First-principles data

[PBEsol] intermetallic La4RuAu (Cmmm, no. 65): energy of formation = -0.2 eV per atom
[HSE06] LiO (lithium peroxide) (P4_2/mnm, no. 136), -0.8% [100] uniaxial strain: theoretical band gap = 5.5 eV [measured: unstrained LiO (P63/mmc): optical gap 3.0 eV (powder, 295 K, UV/Vis diffuse reflectance)]
[PET-OMAD-S (machine-learned potential)] Co4Si3Ge5 (P-43m, no. 215): transverse speed of sound in a polycrystal = 2.882 km/s, elastic Debye temperature = 402.5 K
[PBEsol] intermetallic CaPtAuIn (R3m, no. 160): volume = 21 Å³ per atom
[HISS] Ca2InO3F (P4/nmm) (remark: without LO-TO splitting): top optical phonon = 722 cm⁻¹
[PBEsol] ZrF4 (Fdd2) (remark: without LO-TO splitting): top optical phonon = 657 cm⁻¹
[PBEsol] cesium lutetium oxide (CsLuO2) (P6_3/mmc, no. 194): lattice constant a = 3.436 Å, lattice constant c = 13.44 Å, density = 8.211 g/cm³, mean distance to the nearest neighbour = 2.454 Å [measured: CsLuO2 (phase not stated): density 7.8 g/cm³]
[HSE06] scandium indium gallium nitride (ScInGa2N4) (P2/m, no. 10): theoretical smallest direct gap = 2.027 eV